First-principles data

Task: estimate the HSE06 result for MgHgTe2 (Pmn21) (-0.75% uniaxial strain along [010]).
Answer: volume per atom 34 A^3/atom

Q: What does BEEF-vdW give for PdPbS (Pca21)?
A: The volume per atom is 22 A^3/atom.

Q: What does r2SCAN-L give for TaRhCoPt (Pmmm) (uniaxial [001] strain of +0.5%)?
A: The mean density of states in a window of roughly ±0.2 eV centred on EF is 0.329 states/eV per atom, the Fermi-surface average of vF is 3.938 10⁵ m/s, the spin polarization around the Fermi energy is -66.22 % and the maximum local spin moment is 0.917 μB.

Q: What does HSE06 give for α-B (R-3m) (-1.6% uniaxial strain along [11-20])?
A: The volume per atom is 7 A^3/atom.
Experiment gives unstrained B (R-3m) a volume of 7.32 Å³/atom (diffraction).

Q: What does PBEsol give for Ag4SnBi (F-43m)?
A: The incompressibility is 87 GPa.

Q: What does PBEsol give for YTaN2O (Fmmm)?
A: The formation energy is -2.0 eV atom⁻¹.

Q: What does LAK give for alpha-AgGaO2 (R-3m) (+0.8% uniaxial strain along [0001])?
A: The hole effective mass mh* harmonically averaged over directions is 0.913 m₀, the total energy per atom referenced to zero strain is 0.837 meV atom⁻¹ and the uniaxial stress (tension positive) is 3.406 GPa.

Task: estimate the PBEsol result for Pb2TeSe (P4mm).
Answer: volume per atom 30 A^3/atom

Task: estimate the r2SCAN result for MoRh8 (I4/mmm) (biaxially strained by -1% in the (001) plane).
Answer: lattice parameter a 8.023 Å, c-axis lattice parameter 3.853 Å, crystal density 12.31 g/cm³, avg. NN distance rNN 2.640 Å, shortest Mo nearest-neighbour distance 2.656 Å and maximum first-shell Mo–neighbour separation r_max 2.673 Å

Task: estimate the PBEsol result for Sn6Se5 (C2/m).
Answer: volume per atom 26 A^3/atom

Task: estimate the PBEsol result for MoPtCo6 (P4/mmm).
Answer: mean density of states in a window of roughly ±0.2 eV centred on EF 1.123 states/eV per atom, spin polarization around the Fermi energy -40.89 % and maximum local spin moment 1.385 μB

Task: estimate the r2SCAN+SOC result for Gd3In3Si (Imm2).
Answer: net magnetization 3.3 Bohr magnetons per atom

Q: What does evGW0@r2SCAN give for Hf3SnO8 (Cmmm)?
A: The calculated electronic band gap is 3.8 eV.

Q: What does SevenNet-0 (machine-learned potential) give for Nb2Co8NiTi (P3m1)?
A: The volume per atom is 12 A^3/atom.

Q: What does SevenNet-0 (machine-learned potential) give for RhAlCu2 (Pmm2) (-1% biaxial strain in the (001) plane)?
A: The total energy per atom referenced to zero strain is 1.161 meV atom⁻¹ and the average in-plane stress (σxx + σyy)/2 (tensile > 0) is -1.403 GPa.

Task: estimate the r2SCANh result for SrPbSn2O6 (I-42m) (biaxially strained by +3% in the (100) plane).
Answer: calculated electronic band gap 2.6 eV